With GGA-PBEsol, we obtain for Se substituting for As (site 1 of 2) in Al8P3As2Sb3 in Cm (1 in 4) a computed maximum gap around the Fermi energy of 0.232 eV and a computed electronic gap between occupied and empty levels of 0.000 eV.
With TM, we obtain for a slab model of the (101̄0) surface of Pd₂LaMgGe₂ (ca. 8 Å thick, in the ordered crystal's own setting, outermost Pd sites occupied by Ni) a workfunction of 3.72 eV.
With TM, we obtain for substitutional Sb on the Ta site (Sb_Ta) in V₂Ta Laves phase in No. 227 (1 out of 8) a substitutional energy of -0.07 eV.
Calculations on AuZn4Ga in P4/mmm with rev-vdW-DF2 yield a density of states within about 0.4 eV of the Fermi energy of 0.246 states/eV per atom.
Calculations on tetragonal Cu₃Ag in No. 123 with OFR2 yield a density of states within about 0.4 eV of the Fermi energy of 0.296 states/eV per atom.
With GGA-PBEsol, we obtain for the (110) surface of NbRhAu in I4mm (11.9 Å film) a workfunction of 4.94 eV.
Calculations on tetragonal SnCrCu₂S₄ in No. 111 with GGA-PBEsol yield a magnetic moment of 0.40 μB/atom.
Calculations on substitutional Re on the Mg site (Re_Mg) in tetragonal magnesium acetylide (MgC₂) in No. 136 (1 out of 16) with HSE06 yield a computed maximum gap around the Fermi energy of 1.960 eV, a computed electronic gap between occupied and empty levels of 1.960 eV and a net spin magnetisation per cell of 1 μB.
With HSE06, we obtain for the (010) surface of OsTe2 in Pnnm (16.0 Å film) an ionisation energy of 5.01 eV.
Calculations on substitutional Sn on the Al site (Sn_Al) (site 1 of 2) in rhombohedral AlGa₂As₃ in No. 146 (1 out of 8) with HSE06 (remark: doubtful) yield a substitutional energy of 2.24 eV.
With r²SCAN, we obtain for a neutral vacant In site (Va_In) (next to 1 As and 3 Sb) in rhombohedral In₄NAs₂Sb in No. 160 (32 atoms per supercell, pure elements as reference) a ΔE_f of 1.48 eV.
Calculations on the (110) surface of Sr2SbBr in I41/amd (9.2 Å film) with HSE06 yield a computed minimum direct energy gap of 1.475 eV.
With r2SCAN+D3(BJ), we obtain for α-arsenic telluride in No. 12 a unit-cell parameter a of 14.55 angstrom, a b of 4.019 angstrom, a c-axis length of 9.955 angstrom, a D_calc of 6.099 g cm⁻³, an average nearest-neighbor distance of 2.707 angstrom and a β angle of the conventional unit cell of 95.05 °. Measurements on it find a = 14.342, b = 4.016, c = 9.89 Å (300 K, powder X-ray diffraction, on the paper's own axes) and a density of 6 g/cm³ (monoclinic, single crystal, 293 K).
With MACE-MPA-0 (machine-learned potential), we obtain for tetragonal Al₇Cu₄Co₃ in No. 123 a formation energy of -0.38 eV per atom.
With LDA, we obtain for substitutional Ga on the Sc site (Ga_Sc) in rock-salt scandium monosulfide (1 out of 16) a density of states within about 0.4 eV of the Fermi energy of 0.498 states/eV per atom.
With GGA-PBEsol, we obtain for Ba2SnBi2 in Immm a mean atomic volume of 36.7 Å^3/atom.